Q: What does HISS give for the (010) surface of Sb2Se3 (P21/m) (8.0 Å film)?
A: The ionization energy is 5.74 eV.
Experiment gives Sb2Se3 (orthorhombic, Pbnm setting, Pnma) an ionisation energy of 5.13 eV ((100) face, XPS valence band edge and secondary electron cut-off).

Q: What does r²SCAN+rVV10 give for the (110) surface of TiNb2Mo (F-43m) (9.1 Å film) (remark: doubtful: it includes the strain energy of another functional's geometry)?
A: The surface energy is 2.44 J/m2.

Task: estimate the HSE result for a neutral Ge-on-Sn antisite (site 4 of 7) in Sn7Ge9 (P1) (32-atom cell).
Answer: calculated gap between filled and empty levels 0.000 eV

Task: estimate the r²SCAN+SOC result for the (110) face of Au8Ag (I4/mmm) (film thickness 18.3 Å).
Answer: work function 5.09 eV

Task: estimate the BEEF-vdW result for the (100) surface of Ba3MgGe2 (Ibam) (11.5 Å film).
Answer: work function 2.92 eV

Q: What does mBEEF give for the (100) face of PbClI (P4/nmm) (film thickness 9.5 Å)?
A: The electron affinity is 3.99 eV.

Q: What does GGA-PBEsol give for the (110) face of Hf3TaMn4 (P4/mmm) (film thickness 8.7 Å)?
A: The work function is 4.50 eV.

Q: What does HSE give for the (100) face of YScSb (P4/nmm) (film thickness 4.3 Å) (remark: doubtful: it includes the strain energy of another functional's geometry)?
A: The surface energy is 1.20 J/m2.

Q: What does GGA-PBEsol give for the (001) surface of ScFe4Si2 (P42/mnm) (3.7 Å film)?
A: The mean distance to the nearest neighbour is 2.382 Å, the distance between the film's outermost nuclei is 2.400 Å and the shortest distance between two atoms is 2.277 Å.

Task: estimate the GGA-PBEsol result for a Sr_K center in K2HfTaO6 (Fm-3m) (1/8 substitution).
Answer: density of states within about 0.4 eV of the Fermi level 0.425 states/eV per atom

Q: What does GGA-PBEsol give for a neutral V_Ni center (site 1 of 3) in CoNi3Ge4 (Pm) (calculated in a cell of 32 atoms)?
A: The density of states within about 0.4 eV of the Fermi level is 0.372 states/eV per atom.

Q: What does SevenNet-0 (machine-learned potential) give for a Pd_Ge center in L12 Ni3Ge (1/8 substitution)?
A: The substitution energy is 1.26 eV.

Q: What does LDA give for IrAl3 (Cmcm)?
A: The density of states within about 0.4 eV of the Fermi level is 0.226 states/eV per atom.

Task: estimate the r²SCAN result for an Au_Co center in MnCoPtZn (F-43m) (1/8 substitution).
Answer: density of states within about 0.4 eV of the Fermi level 0.530 states/eV per atom, spin polarisation near the Fermi level -28.51 % and largest spin moment on one atom 3.733 μB

Q: What does MS0 give for a film with its surfaces parallel to the (100) planes of Ti2Pt (thickness t ≈ 8 Å)?
A: The density of states within about 0.2 eV of the Fermi level is 0.999 states/eV per atom.

Task: estimate the PET-OMat-S (machine-learned potential) result for Cs2TeCl4Br2 (I4/mmm) (remark: without LO-TO splitting).
Answer: top optical phonon 256 cm-1